DFT (PBE) gives the potassium lithium gold oxide KLi₂AuO₂ [#107] ([110] axis strained uniaxially by +0.5%) a mean transverse strain ε_trans of -0.063 %. MACE-MPA-0+D3(BJ) (machine-learned potential) predicts that Sn₂GeSe₆ [#162] has an isotropic shear modulus μ (Hill approximation) of 14.93 GPa, a polycrystalline Young's modulus (Hill) of 37.68 GPa, a single-crystal elastic constant C11 of 94.78 GPa, a single-crystal elastic constant C12 of 33.54 GPa, a single-crystal elastic constant C13 of 10.63 GPa and a single-crystal elastic constant C33 of 18.32 GPa. PET-OMat-S (machine-learned potential) predicts that cubic CaZrO3 [Pm-3m] (at 1.5 GPa) has an atomic volume of 14.0 Å³ per atom. In the lab, CaZrO3 (Pm-3m) at ambient pressure shows a volume of 12.99 Å³/atom (diffraction). HSE06@PBE predicts that GaB₂N₂P [#156] has a computed minimum direct band gap of 1.762 eV. DFT (PBEsol) predicts that ZrSiO₄ [#65] (P = 6 GPa) has an a-axis lattice constant of 6.327 angstrom, a unit cell dimension b of 6.490 angstrom, a unit cell dimension c of 2.939 angstrom, a ρ_calc of 5.045 g/cm^3, a mean nearest-neighbour (NN) spacing of 1.842 angstrom and a distance from silicon to the closest atom in its first coordination shell of 1.759 angstrom. When ZrSiO4 (zircon, I41/amd) at ambient pressure is measured, the density is 4.65 g/cm³ (specific gravity). DFT (PBE) predicts that GeSi₂O₆ [#5] (same cell size and shape as SnSi₂O₆) has a mean nearest-neighbour (NN) spacing of 1.648 angstrom and a ⟨d⟩ from the Ge site to its 4 NNs of 1.761 angstrom. PBE+U predicts that the rubidium calcium manganese fluoride Rb₂CaMnF₆ [#123] has a ΔH_f of -3.38 eV/atom. r2SCAN meta-GGA gives half-Heusler LuPtBi [F-43m] a ν_VRH of 0.306, a speed of sound (longitudinal, polycrystalline) of 3.517 km/s, a polycrystalline transverse sound velocity of 1.860 km/s and an elastic Debye temperature θ_D of 214.0 K. In the lab, it shows a Debye temperature of 190 K (cubic half-Heusler, calorimetric, specific heat). PET-OMat-S+D3(BJ) (machine-learned potential) gives the yttrium tantalum oxide YTaO₄ [#4] ((001) plane strained biaxially by +2%, remaining dimensions unchanged) an E_strained − E_unstrained of 13.19 meV atom⁻¹ and a mean biaxial stress (tension positive) of 8.377 GPa. DFT (PBE) gives A15 Mo₃Pt [#223] (ε_biax = +1% in the (111) plane) an atomic volume of 15.8 Å³ per atom. Measurements on unstrained Mo3Pt (Pm-3n) find a volume of 15.50 Å³/atom (diffraction). GLLB-SC predicts that SnF₂Br₂ [#65] (ε_biax = +1.2% in the (010) plane) has a computed minimum direct band gap of 3.257 eV. DFT (PBEsol) gives SiGe₃ [#115] an elastic Debye temperature θ_D of 397.1 K. GW (G₀W₀@PBE) gives CaMgAsI [#25] a computed minimum direct band gap of 2.338 eV. DFT-LDA gives the calcium strontium titanium oxide CaSrTi₂O₆ [#38] (ε_biax = -3% in the (001) plane) a reciprocal of the direction-averaged inverse hole effective mass of 1.264 mₑ, an E_strained − E_unstrained of 26.46 meV atom⁻¹ and a mean biaxial stress (tension positive) of -12.88 GPa. DFT (PBE) predicts that the calcium nickel arsenide CaNi₆As₄ [#187] has a net magnetization of 0.00 Bohr magnetons per atom. PBE0@PBE gives the silver zinc fluoride AgZnF₃ [#62] (same cell size and shape as NaZnF₃) a computed minimum direct band gap of 4.279 eV.